DFT results

A 2D slab of Ge2P2Te (biaxial in-plane strain ε = -1.2%) was studied in LDA, where its density of states within about 0.2 eV of the Fermi level equals 0.352 states/eV per atom, its energy relative to the unstrained cell equals 3.409 meV/atom and its mean in-plane stress, positive in tension equals -2.174 N/m.
Within LDA, Ga2AlN3 (P3m1) (+2.4% uniaxial strain along [0001]) is found to have a volume of 11.1 Å³/atom.
Within PET-OMAD-S (machine-learned potential), CuPt-ordered GaP0.5As0.5 (remark: without LO-TO splitting) is found to have a highest zone-center phonon of 347 cm-1.
TiMoN2 (P-3m1) was studied in rSCAN, where its volume equals 9.8 Å³/atom.
Na6AsPSe8 (No. 81) (-0.75% isotropic strain within the (001) plane) was studied in PBE, where its theoretical smallest direct gap equals 0.720 eV.
Within PBE+D3, LuIn3 (No. 221) (-2.4% isotropic strain within the (001) plane) is found to have a volume of 23.1 Å³/atom. Experiment gives unstrained LuIn3 (Pm-3m) a volume of 23.59 Å³/atom (diffraction).
Within r²SCAN, ScTiN2 (P4/mmm) is found to have a lowest optical phonon at the zone centre (negative if imaginary) of 278.9 cm⁻¹.
Within GLLB-SC, ordered Mg0.625Zn0.375Se0.75Te0.25 (No. 1) (P1 atomic arrangement with 54% mixed pairs) is found to have a theoretical smallest direct gap of 2.712 eV.
ordered In0.75Ga0.25Se0.75S0.25 (No. 156) (+0.5% isotropic strain within the (0001) plane) was studied in GLLB-SC, where its electron effective mass equals 0.12 m_e.
InAlO3 (R32) was studied in WC, where its electron effective mass equals 0.25 m_e.
Within MEAM (force field), Fe2CoNi (No. 99) is found to have an elastic constant C44 of 128.7 GPa and a Poisson's ratio (Hill average) of 0.366.
TiVC2 (P4/mmm) was studied in LDA, where its formation energy equals -0.71 eV/atom.
BiSbSTe2 (No. 160) was studied in GLLB-SC, where its theoretical smallest direct gap equals 0.329 eV.
Within r²SCAN, MgZnF4 (Cmmm) is found to have a theoretical smallest direct gap of 5.890 eV.
Within PBE0@PBE, demicheleite-(Br) (BiSBr) (Pnma) (+0.75% uniaxial strain along [010]) is found to have a theoretical band gap of 3.18 eV. As measured, unstrained BiSBr (Pnma) has an optical gap of 1.96 eV (optical absorption).
Within PBE, Ge3NbSe8 (No. 221) (P = 4.5 GPa) is found to have a theoretical band gap of 0.00 eV.
ordered W0.5Mo0.5Te2 (No. 187) was studied in GW (G₀W₀@PBE), where its theoretical smallest direct gap equals 1.262 eV.
AuPb4 (Ccce) (+3% shear strain between [100] and [001]) was studied in EAM (force field), where its energy relative to the unstrained cell equals 0.773 meV/atom and its shear stress equals 0.281 GPa.
Within PBE, Zn3STe2 (No. 8) (+1.5% isotropic strain within the (010) plane) is found to have a longest distance from Te to its first shell of neighbours of 2.725 Å and a strain normal to the (010) plane of -0.963 %.
WO3 (No. 129) was studied in PET-OMAD-S (machine-learned potential), where its energy relative to the Pm-3m structure equals -16.58 meV/atom.
Sn2Si7C (P1) (-2.4% biaxial strain in the (001) plane) was studied in SevenNet-l3i5 (machine-learned potential) (remark: doubtful: it relaxed to a cell whose proportions differ from the given one's by over 8%), where its volume equals 19.7 Å³/atom.
La2FeO4 (No. 139) was studied in PET-OMat-S (machine-learned potential), where its elastic constant C44 equals 40.65 GPa, its Poisson's ratio (Hill average) equals 0.321, its longitudinal speed of sound in a polycrystal equals 5.163 km/s, its transverse speed of sound in a polycrystal equals 2.654 km/s and its elastic Debye temperature equals 367.7 K.
Dy3Mn6Si2 (No. 121) was studied in PBE, where its volume equals 16.5 Å³/atom.
Li2CuO2 (No. 44) was studied in LDA, where its theoretical band gap equals 0.00 eV.